Simulation summary

With HSE06+D3, we obtain for BiCuF8 (space group P-1) (no spin) a calculated band gap of 3.08 eV.
Calculations on Ba12Lu23AuO48 (space group P1) with DFT-HSE06 yield a calculated band gap of 2.88 eV.
Calculations on Cs2LiCuTe2 (space group P-4m2) with HSE06+D3 yield a calculated band gap of 1.90 eV.
With DFT-HSE06, we obtain for RbIr4Al3Sb (space group P4/nmm) a calculated band gap of 0.00 eV.
Calculations on Na3CuTe2 (space group Ibam) with DD-r²SCANH with spin-orbit coupling yield a calculated band gap of 2.37 eV.
With G0W0 with spin-orbit coupling, we obtain for Ga3SbO6F2 (space group P-31c) a calculated band gap of 5.51 eV.
Calculations on YCuS2 (space group Pnma) with DFT-r2SCAN yield a calculated band gap of 1.91 eV.
Calculations on Ag2InAlO4 (space group P-3m1) with DFT-HSE06 yield a calculated band gap of 2.08 eV.
Calculations on Li3Al3SbAsTe2Br2 (space group Pmm2) with DFT-HSE06 yield a calculated band gap of 1.91 eV.
With DD-RSH-CAM with spin-orbit coupling, we obtain for Na2HgGeO4 (space group C2/c) a calculated band gap of 4.23 eV.
Calculations on Na3Mg4CdOF11 (space group Pm) with DFT-HSE06 yield a calculated band gap of 4.69 eV.
With DFT-HSE06, we obtain for LaBiO3 (space group R-3m) a calculated band gap of 3.06 eV.
Calculations on Pb4HfTi3O16 (space group P2/c) with DFT-HSE06 yield a calculated band gap of 2.31 eV.
With DFT-HSE06, we obtain for Na5Sr5Sm6SbS15 (space group I-4m2) (remark: 4f levels left out) a calculated band gap of 2.11 eV.
With DFT-HSE06, we obtain for SrGaSbO (space group P63mc) a calculated band gap of 1.57 eV.
With DFT-HSE06, we obtain for Sr6Mg2Sb2Te5 (space group P-3m1) a calculated band gap of 1.83 eV.
With DD-r²SCANH with spin-orbit coupling, we obtain for KNaNb2Te4 (space group Pnnm) a calculated band gap of 0.86 eV.
Calculations on SnV2Br6 (space group P-1) with DFT-HSE06 yield a calculated band gap of 2.73 eV.
Calculations on PbVO3 (space group P4mm) with DFT-HSE06 yield a calculated band gap of 3.03 eV.
Calculations on W3Te2Se4 (space group Cm) with r²SCAN+rVV10 yield a calculated band gap of 0.92 eV.
With DFT-r2SCAN, we obtain for Ti3MnSb2 (space group P4/nmm) a calculated band gap of 0.00 eV.
Calculations on K3SrTeBr3 (space group P4/mmm) with DFT-HSE06 yield a calculated band gap of 3.21 eV.
With DFT-HSE06, we obtain for Na3Ga3As4O12 (space group I-43d) a calculated band gap of 5.46 eV.
With DFT-HSE06, we obtain for magnesium ferrite (space group P2/c) a calculated band gap of 3.04 eV.
Calculations on AcNiIrGa2 (space group P4/nmm) with DFT (LDA) yield a calculated band gap of 0.00 eV.
Calculations on Sr3Lu4O9 (space group R3) with DFT-HSE06 yield a calculated band gap of 4.74 eV.
With DD-r²SCANH with spin-orbit coupling, we obtain for Li2CuPSe4 (space group I-4) a calculated band gap of 2.62 eV.
With DFT-r2SCAN, we obtain for Ti2CO (space group R-3m) a calculated band gap of 0.00 eV.
Calculations on CsAl2Ti2F15 (space group C2) with DFT-r2SCAN yield a calculated band gap of 5.51 eV.
Calculations on CsRu3O6 (space group P21/m) with DFT-r2SCAN yield a calculated band gap of 0.00 eV.
With HSE06+D3, we obtain for H6Si2C2O3 (space group P321) a calculated band gap of 6.70 eV.
In the lab, SrS2 (C2/c) shows a band gap of 2.47 eV (nanostructure, diffuse reflectance). With DFT-HSE06, we obtain for SrS2 (space group Pa-3) a calculated band gap of 3.61 eV.